Calculated properties

Q: What does r2SCAN+rVV10 give for Cs3Ge2I7 (space group I4/mmm)?
A: The n(Cs 5p) per atom summed over filled states is 6.0, the mean energy of the filled cesium 5p states measured from the valence band edge is -8.45 eV, the n(Ge 4s) per atom summed over filled states is 1.9, the mean energy of the filled germanium 4s states measured from the valence band edge is -7.21 eV, the n(Ge 4p) per atom summed over filled states is 1.9 and the n(I 5p) per atom summed over filled states is 5.4.

Q: What does r2SCAN+U give for FeLiGe2O6 (space group C2/c)?
A: The Néel point is 17 K, the magnetic transition temperature (MFA) is 31 K, the Curie-Weiss temperature θCW is -51 K, the magnon energy bandwidth is 4.1 meV, the highest magnon speed is 2.0 km/s and the slowest spin-wave velocity vsw is 0.45 km/s.
Experimentally, FeLiGe2O6 (P21/c) has a Néel temperature of 20.2 K.

Q: What does DFT-r2SCAN give for Sn2Zr2Hf3 (space group C2/m)?
A: The electric field gradient Vzz at Zr is -4.30 ×10²¹ V/m², the EFG asymmetry parameter η at the Zr site is 0.23, the Zr quadrupolar coupling magnitude is 18.3 MHz, the highest ν_NQR(Zr) is 5.43 MHz, the electric field gradient Vzz at Sn is -4.09 ×10²¹ V/m² and the EFG asymmetry parameter η at the Sn site is 0.68.

Q: What does DFT-r2SCAN give for VCoGa5 (space group P4/mmm)?
A: The maximum spin moment within an atomic sphere is 1.85 Bohr magnetons.

Q: What does DFT-r2SCAN give for V2ScBaO8 (space group P-3m1)?
A: The plasma frequency ωp is 1.09 eV, the root mean square (RMS) electron velocity on the Fermi surface is 1.30 ×10⁵ m/s, the ρλ is 56.9 ×10⁻¹⁶ Ω m², the lowest plasma frequency ωp is 0.79 eV, the max. plasma freq. is 1.21 eV and the ρ0λ along the best axis is 47.6 ×10⁻¹⁶ Ω m².

Task: estimate the r2SCAN+U result for Pu7O12 (space group R-3).
Answer: cell volume per atom 15.2 Å³ per atom

Q: What does DFT-r2SCAN give for Li4Al3Ge3O12Cl (space group P-43n)?
A: The formation energy per atom is -2.46 eV per atom.

Q: What does DFT-r2SCAN give for NbRhGa (space group P-62m)?
A: The lightness in the CIE L*a*b* color space is 81, the CIELAB a* is -2, the CIELAB b* is 4 and the C* is 4.

Q: What does DFT-r2SCAN give for In2CoY5 (space group Pbam)?
A: The mean Bader charge on yttrium atoms is 1.32 e, the mean Bader charge on cobalt atoms is -2.34 e and the mean Bader charge on indium atoms is -2.12 e.

Task: estimate the r2SCAN+rVV10 result for ZrCuBi2S5 (space group Cmc2_1).
Answer: mean Bi Bader volume 23.5 Å³, mean Cu Bader volume 12.7 Å³, mean Zr Bader volume 12.6 Å³ and mean S Bader volume 24.4 Å³

Q: What does DFT-HSE06 give for Na2WO2F4 (space group Pbcn)?
A: The calculated Eg is 5.84 eV.

Q: What does DFT-r2SCAN give for Rh2V3 (space group I4/mmm)?
A: The real part of the relative permittivity at 633 nm is -4.9 and the dielectric loss factor ε″ at 633 nm wavelength is 38.